Within r2SCAN+rVV10+SOC, SnPbCd₂Br₄I₄ (P1̄) (ε_biax = +1.5% in the (100) plane) is found to have a mh* (harmonic average over directions) of 1.230 mₑ.

Pt₅Sn₂ (P4/mmm) (+2% [110] uniaxial strain, lateral dimensions fixed) was studied in DFT-HSE06, where its calculated VBM–CBM gap equals 0.00 eV.

Within DFT (LDA), PtNi2CuTi4 (P4mm) is found to have a calculated VBM–CBM gap of 0.00 eV.

Au₂BiSe (R3̄m) was studied in HISS, where its electronic DOS in a window of about ±0.2 eV centered on the Fermi energy equals 0.339 states/eV per atom and its average Fermi velocity equals 8.649 10⁵ m/s.

Au₂Ag₂Ga (P4/mbm) was studied in SevenNet-l3i5 (machine-learned potential), where its softest optical mode frequency at q = 0 (negative if unstable) equals -25.46 1/cm.

Within PET-OMat-S (machine-learned potential), Ta₅Nb₃N₆ (C2/m) is found to have a bulk modulus of 286 GPa.

Within rVV10, C₂H₆Hg₂O₆S₂ (C2/c) (at 1.5 GPa) (remark: without LO-TO splitting) is found to have a maximum zone-center phonon frequency (no LO-TO splitting) of 3100 1/cm.

Within HLE17, SrCaO₄ (C2) is found to have a mh* (harmonic average over directions) of 1.915 mₑ.

Within DFT-r2SCAN, MgSnH₆ (R3̄) is found to have a single-crystal elastic constant C13 of 15.10 GPa, a single-crystal elastic constant C33 of 69.52 GPa, a single-crystal elastic constant C44 of 33.89 GPa, a polycrystalline longitudinal sound velocity of 4.444 km s⁻¹, a transverse elastic wave velocity in the polycrystal of 2.985 km s⁻¹ and a Debye temperature (elastic) of 439.2 K.

SrIr₂B₂ (Fddd) (ε_biax = +4.5% in the (001) plane) was studied in DFT-r2SCAN, where its average volume per atom equals 16.0 Å³ per atom. Experiment gives unstrained SrIr2B2 (Fddd) a volume of 15.19 Å³/atom (diffraction).

Within DFT-PBEsol, Fe₂MnNi (Fm3̄m) is found to have an enthalpy of formation of 0.17 eV/atom.

Within DFT-r2SCAN, beryllium silicon nitride (Pmn2₁) is found to have a total energy with respect to the Pna21-ordered phase of 138.9 meV atom⁻¹.

PtCoO₂ delafossite (uniaxial strain ∥ [11̄00]: -2%) was studied in DFT-HSE06, where its electronic DOS in a window of about ±0.2 eV centered on the Fermi energy equals 0.064 states/eV per atom, its energy difference ΔE with respect to the unstrained lattice equals 2.126 meV atom⁻¹ and its σ (uniaxial, tension positive) equals -4.534 GPa.

TaVB4 (Pmma) was studied in SG4, where its average volume per atom equals 8.4 Å³ per atom.

Within DFT-PBEsol, Cs₂SnCl₅Br (I4mm) (remark: doubtful) is found to have a mh* (harmonic average over directions) of 1.291 mₑ.

Within SevenNet-0 (machine-learned potential), ScHfTaO6 (P-31c) is found to have a bulk modulus of 153 GPa.